First-principles data

DFT-PBE run on NaI in #225, at 1.5 GPa finished: computed E_gap = 4.01 eV; vs measured: NaI (Fm-3m) at ambient pressure: band gap 5.9 eV (at an uncertain temperature)
DFT-r2SCAN run on Cr3Si-type Mo₃Al, at 12 GPa finished: computed E_gap = 0.00 eV; vs measured: Mo3Al (Pm-3n) at ambient pressure: band gap 0 eV (a metal, no gap)
GW (G0W0@LDA) run on wurtzite BP in P63mc finished: computed E_gap = 1.81 eV; vs measured: BP (adamantine, F-43m): band gap 2.0 eV (300 K)
GW (G0W0@PBE) run on zinc-blende ZnO, -1.5% uniaxial strain along [111] finished: computed E_gap = 1.81 eV; vs measured: unstrained ZnO (zinc blende, F-43m): band gap 3.27 eV
GW (G0W0@PBE) run on zinc-blende InP in F-43m, +1.5% biaxial strain in the (111) plane finished: computed E_gap = 0.92 eV; vs measured: unstrained InP (sphalerite, F-43m): band gap 1.35 eV (at Γ)
PBE0@PBE run on YAl2N3 in P-3m1 finished: computed E_gap = 2.45 eV
LAK run on Ag₃Pt in #221 finished: computed E_gap = 0.00 eV
DFT-r2SCAN run on rock-salt ZrC in Fm-3m, +3% biaxial strain in the (001) plane, other dimensions held finished: computed E_gap = 0.00 eV
DFT (LDA) run on Ru2IrNi in P3m1 finished: computed E_gap = 0.00 eV
DFT-PBEsol run on TaGa2 in P6/mmm finished: computed E_gap = 0.00 eV
DFT-HSE06 run on AlB3N4 in P-43m, +2.25% shear strain between [110] and [001] finished: computed E_gap = 4.83 eV
HSEsol run on wolframite InTaO4 in P2/c, on the lattice of YTaO4 finished: computed E_gap = 4.78 eV
SCAN run on Sb₂AlNAs₂ in #119 finished: computed E_gap = 0.00 eV
DFT-PBE run on Sn4Te3Se in Pm-3m finished: computed E_gap = 0.00 eV
PBE+rVV10L+U run on wurtzite ZnS, at 4 GPa finished: computed E_gap = 3.03 eV; vs measured: ZnS (2H, P63mc) at ambient pressure: band gap 3.91 eV (2 K, gap at Gamma)
DFT-PBE run on rhombohedral BaTiO₃, +3% uniaxial strain along [0001], other dimensions held finished: computed E_gap = 2.54 eV; vs measured: BaTiO3 (perovskite): band gap 3.2 eV (approximate, undoped)